indium(III) nitride (F-43m, #216) by LDA → V/N 15.0 Å^3/atom [experiment: InN (P63mc): volume = 15.39 Å³/atom (diffraction)]
A15 Mo<sub>3</sub>Ga (Pm-3n, #223) by BLYP → formation enthalpy -0.08 eV per atom [experiment: formation enthalpy = -66.4 kJ/mol (powder, high-temperature direct synthesis calorimetry)]